Task: estimate the r2SCAN meta-GGA result for CaU2N4 (space group R-3m) (remark: the magnetic order is undecided).
Answer: magnetization M 0.29 μB per atom

Task: estimate the r2SCAN meta-GGA result for AlMoSi (space group P3_212, no. 153) (spin polarization neglected).
Answer: bulk modulus B 190 GPa

Task: estimate the r2SCAN+rVV10 result for Mg2AgCsTe3 (space group P4_2/mmc, no. 131).
Answer: magnetization M 0.00 μB per atom

Task: estimate the HSE06 hybrid DFT result for CsAuO2 (space group Cmcm).
Answer: calculated min. direct gap 3.66 eV

Q: What does r2SCAN meta-GGA give for Zn3Ir2Ba (space group P6/mmm, no. 191)?
A: The calculated density is 10.46 g/cm3, the atomization energy per atom is 3.67 eV per atom and the density of states at the Fermi energy is 0.33 per eV per atom.

Task: estimate the DFT (PBE) result for Li5GdBi3 (space group R-3m).
Answer: calculated density 6.35 g/cm3, decomposition energy ΔE_d (compound minus competing phases) 57 meV atom⁻¹, atomization energy per atom 2.72 eV per atom and density of states at the Fermi energy 0.35 per eV per atom

Task: estimate the r2SCAN+rVV10 result for ReBr2Cl2 (space group Fdd2, no. 43).
Answer: calculated density 5.47 g/cm3, decomposition energy ΔE_d (compound minus competing phases) 42 meV atom⁻¹ and atomization energy per atom 3.32 eV per atom

Q: What does r2SCAN+U give for Pd2MnF6 (space group P2, no. 3)?
A: The calculated density is 5.24 g/cm3 and the decomposition energy ΔE_d (compound minus competing phases) is 34 meV atom⁻¹.

Q: What does r2SCAN+U+rVV10 give for V2F7 (space group P2_1/c, no. 14)?
A: The site magnetic moment (max.) is 1.53 Bohr magnetons, the magnetization is 0.00 T and the energy of the lowest non-ferromagnetic order relative to the ferromagnetic state is -3.5 meV per magnetic atom.

Q: What does r2SCAN+rVV10 give for thiospinel zinc thiochromite?
A: The magnetization M is 0.86 μB per atom.
In the lab, it shows a saturation moment per atom of 0.8571 μB (single crystal, in a saturating field, 1.5 K, pulsed-field magnetisation).

Task: estimate the r2SCAN+rVV10 result for CsSbTe2 (space group R-3m, no. 166).
Answer: calculated density 5.45 g/cm3, decomposition energy ΔE_d (compound minus competing phases) 22 meV atom⁻¹ and atomization energy per atom 2.77 eV per atom

Q: What does HSE06 hybrid DFT give for Ac3LuTe6 (space group R-3c, no. 167)?
A: The calculated min. direct gap is 1.68 eV.

Q: What does DFT (PBEsol) give for ScV4C4 (space group I4/m)?
A: The magnetization M is 0.00 μB per atom.

Q: What does r2SCAN meta-GGA give for FeLuB4 (space group Cmmm, no. 65)?
A: The G is 196 GPa and the Young's modulus (Y) is 448 GPa.

Task: estimate the r2SCAN meta-GGA result for Cr3InMg2S8 (space group R-3m, no. 166).
Answer: site magnetic moment (max.) 2.79 Bohr magnetons, magnetization 0.00 T and energy of the lowest non-ferromagnetic order relative to the ferromagnetic state -7 meV per magnetic atom

Q: What does r2SCAN+rVV10 give for Be(H2PO2)2 (beryllium phosphinate) (space group P4_12_12, no. 92)?
A: The heat of formation is -1.47 eV per atom.

Task: estimate the DFT (PBEsol) result for SrNa2P4O12 (space group C2, no. 5).
Answer: magnetization M 0.00 μB per atom

Task: estimate the r2SCAN meta-GGA result for HgCsF3 (space group P6_3/mmc, no. 194) (spin polarization neglected).
Answer: heat of formation -2.16 eV per atom

Task: estimate the r2SCAN meta-GGA result for IrNiCa (space group P4_122, no. 91).
Answer: atomic volume 16.4 A^3/atom

Task: estimate the r2SCAN meta-GGA result for RbCu4Se4 (space group Cmmm).
Answer: calculated density 4.90 g/cm3, decomposition energy ΔE_d (compound minus competing phases) 7 meV atom⁻¹, atomization energy per atom 3.38 eV per atom and density of states at the Fermi energy 0.49 per eV per atom

Task: estimate the r2SCAN meta-GGA result for VMnBe4 (space group F-43m).
Answer: calculated density 4.17 g/cm3, decomposition energy ΔE_d (compound minus competing phases) -102 meV atom⁻¹, atomization energy per atom 4.19 eV per atom and density of states at the Fermi energy 0.09 per eV per atom

Q: What does r2SCAN meta-GGA give for Al2Mn2Ca (space group I4/mmm, no. 139)?
A: The atomic volume is 20.1 A^3/atom.

Task: estimate the DFT (PBE) result for Zr5Sn3N (space group P63/mcm).
Answer: calculated density 7.61 g/cm3, decomposition energy ΔE_d (compound minus competing phases) -17 meV atom⁻¹, atomization energy per atom 5.94 eV per atom and density of states at the Fermi energy 0.55 per eV per atom

Task: estimate the r2SCAN+D3 result for RbSbAsF7 (space group P2_1, no. 4).
Answer: atomic volume 17.8 A^3/atom

Task: estimate the r2SCAN meta-GGA result for hexagonal strontium cobaltate.
Answer: calculated density 5.51 g/cm3, atomization energy per atom 5.04 eV per atom and density of states at the Fermi energy 0.51 per eV per atom
Measurements on SrCoO3 (perovskite, Pm-3m) find a density of 5.605 g/cm³ (from unit-cell volume).

Task: estimate the r2SCAN+rVV10 result for Bi2ErO4I (space group P4/mmm, no. 123).
Answer: atomic volume 18.0 A^3/atom
In the lab, it shows a volume of 18.07 Å³/atom (diffraction).

Q: What does vdW-DF-cx give for MgCl2 (space group Pnma)?
A: The calculated band gap is 5.35 eV.
Experimentally, MgCl2 (R-3m) has a band gap of 9.2 eV.

Task: estimate the r2SCAN meta-GGA result for GaIrRuMn (space group F-43m, no. 216).
Answer: site magnetic moment (max.) 3.45 Bohr magnetons, magnetization 0.00 T, unsigned degree of spin polarisation at E_F 0.0 % and energy of the lowest non-ferromagnetic order relative to the ferromagnetic state -103 meV per magnetic atom

Task: estimate the DFT (PBE) result for Mn4Cs2S5 (space group C2/m, no. 12).
Answer: calculated min. direct gap 1.16 eV

Task: estimate the DFT (PBE) result for Sn4Ni3 (space group C2/m, no. 12).
Answer: magnetization M 0.00 μB per atom

Q: What does DFT (PBE) give for Sc3Co (space group Cmcm)?
A: The atomic volume is 20.3 A^3/atom.

Task: estimate the r2SCAN+U result for USc2LaO6 (space group Pmc2_1, no. 26).
Answer: calculated density 7.06 g/cm3 and decomposition energy ΔE_d (compound minus competing phases) 23 meV atom⁻¹